DFT results

When CuAlI4 (I-4) is calculated with r²SCAN+rVV10, the volume is 35.3 Å³/atom. We ran r²SCAN+U on Fe4Rb3Cl12 (#148) and found that its volume is 25.5 Å³/atom. We ran DFT (LDA) on Ru2CoCrP2 (#31) and found that its volume is 11.4 Å³/atom. We ran DFT (r2SCAN) on GdCsTe4 (#125) and found that its volume is 38.2 Å³/atom. We ran DFT (r2SCAN) on InRhMn2 (#139) and found that its volume is 15.9 Å³/atom. When Zr5S9F2 (#8) is calculated with r²SCAN+rVV10, the volume is 21.5 Å³/atom. When cubic Laves phase Mg2Th is calculated with DFT (r2SCAN), the volume is 26.1 Å³/atom. Experiment gives it a volume of 26.23 Å³/atom (diffraction). We ran r²SCAN+rVV10 on KAsSe2 (Cc) and found that its volume is 30.3 Å³/atom. Experiment gives KAsSe2 (P1) a volume of 30.79 Å³/atom (diffraction). When Li2CuSn (F-43m) is calculated with DFT (r2SCAN), the volume is 15.3 Å³/atom. Experiment gives it a volume of 15.49 Å³/atom (diffraction). When Re2MnO8 (#12) is calculated with r²SCAN+U+rVV10, the volume is 14.5 Å³/atom. We ran DFT (r2SCAN) on Al3Zr2Hf2 (#191) and found that its volume is 19.3 Å³/atom. When IrRb2Cl6 (#225) is calculated with r²SCAN+rVV10, the volume is 25.9 Å³/atom. When Os2BaAs2 (#139) is calculated with DFT (PBE), the volume is 21.9 Å³/atom. When V2O2(SO4)3 (C2) is calculated with r²SCAN+U+rVV10, the volume is 13.1 Å³/atom. We ran r²SCAN+D4 on AlSbO3 (#148) and found that its volume is 14.0 Å³/atom. We ran DFT (r2SCAN) on LaWN3 (C2221) and found that its volume is 21.3 Å³/atom.